Calculations on GeSi2N4 [P21/m] (+0.8% biaxial strain in the (001) plane) with PBE yield a theoretical direct band gap of 3.563 eV.

With PBEsol, we obtain for matlockite-type PbFBr (with the lattice vectors of PbFCl) a theoretical electronic band gap of 2.53 eV.

With LAK, we obtain for ordered Sn0.5Si0.5O2 [No. 9] (-1.2% uniaxial deformation along [010]) (remark: doubtful) a m_h* (harmonic average over directions) of 3.875 m₀.

With PBE0@PBE, we obtain for InAlN2 [P3m1] a theoretical electronic band gap of 2.39 eV. Experiment gives Al0.5In0.5N (alloy, wurtzite, P63mc) an optical gap of 2.56 eV (film, sputtered on sapphire, degenerate n-type 10^20-10^21 cm-3, Burstein-Moss shifted).

Calculations on hexagonal lanthanum oxide [No. 164] (-2% uniaxial deformation along [0001]) with r2SCAN yield a theoretical electronic band gap of 4.19 eV. Measurements on unstrained La2O3 (P-3m1) find a band gap of 6.0 eV.

With PBEsol, we obtain for ordered In0.5Al0.5As0.5Sb0.5 [No. 25] a softest optical mode frequency at q = 0 (negative if unstable) of 53.95 cm⁻¹.

Calculations on TaW [No. 123] with PBE yield a theoretical electronic band gap of 0.00 eV.

Calculations on copper iron selenide [No. 156] (+1.5% biaxial strain parallel to (0001), zero out-of-plane strain) with PBE yield a mean distance to the closest neighbouring atom of 2.399 angstrom, a shortest Se nearest-neighbour distance of 2.356 angstrom and a d_max from Se to its first coordination shell of 2.462 angstrom.

With MACE-MPA-0 (machine-learned potential), we obtain for ordered InGa0.5Al0.5S3 [No. 146] a softest optical mode frequency at q = 0 (negative if unstable) of 56.21 cm⁻¹.

Calculations on ordered Ge0.75Si0.25 [No. 164] (-1% isotropic strain within the (11-20) plane) with LDA yield an E(ε) − E(0) of 2.426 meV/atom and an average in-plane normal stress (+ tensile, − compressive) of -1.853 GPa.

With r2SCAN, we obtain for ordered Zr0.6Ti0.4N [No. 12] (shear strain of +6.75% between the [001] and [010] directions) a density of states N(E) averaged over approximately E_F ± 0.2 eV of 0.384 states/eV per atom, an E(ε) − E(0) of 29.86 meV/atom and a shear stress σ_s of 12.73 GPa.

With GW (G0W0 from PBE), we obtain for wurtzite ZnO [P63mc] a theoretical electronic band gap of 1.87 eV. Experimentally, it has a band gap of 3.3 eV (298 K).

With Tersoff (force field), we obtain for ordered Ge0.875Si0.125 [No. 12] (+1% isotropic strain within the (001) plane) a cell volume per atom of 22.6 Å³/atom.

With SevenNet-0+D3(BJ) (machine-learned potential), we obtain for SnHf2SiO8 [Cmm2] (remark: without LO-TO splitting) an ω_max(Γ) of 813 cm⁻¹.

With MACE-MPA-0+D3(BJ) (machine-learned potential), we obtain for SrAgPO4 [No. 63] a formation energy from the elements of -2.37 eV per atom.

Calculations on ordered Mg0.5Hg0.5Se [No. 160] with HSE06@PBE yield a theoretical direct band gap of 1.152 eV.

With PBE, we obtain for LaRu2P2 [No. 139] (remark: doubtful: it includes the strain energy of another functional's geometry) a formation energy from the elements of -1.00 eV per atom.

With PBE, we obtain for ε-tantalum nitride [No. 189] (uniaxially strained by +1.6% along [0001], zero transverse strain) a density of states N(E) averaged over approximately E_F ± 0.2 eV of 0.097 states/eV per atom.

With PBE, we obtain for HfSiC2 [No. 160] (+2.25% isotropic strain within the (0001) plane) a total (electronic + ionic) dielectric constant of 16.5.

With MACE-MPA-0 (machine-learned potential), we obtain for H2CdTiO4 [No. 6] a softest optical mode frequency at q = 0 (negative if unstable) of 95.77 cm⁻¹.

With HSE06@PBE, we obtain for hafnium silicate [No. 4] a theoretical electronic band gap of 6.42 eV. Measurements on HfSiO4 (amorphous) find a band gap of 6.0 eV.

Calculations on La2PtAlSn2 [No. 44] with rev-vdW-DF2 yield a density of states N(E) averaged over approximately E_F ± 0.2 eV of 0.665 states/eV per atom.

With PET-OMat-S (machine-learned potential), we obtain for CuPt-ordered In0.5Ga0.5Sb [No. 160] (-0.75% isotropic strain within the (0001) plane) an E(ε) − E(0) of 1.036 meV/atom and an average in-plane normal stress (+ tensile, − compressive) of -0.666 GPa.

With BLYP, we obtain for zinc-blende magnesium telluride a cell volume per atom of 36.1 Å³/atom. Measurements on MgTe (P63mc) find a volume of 33.00 Å³/atom (diffraction).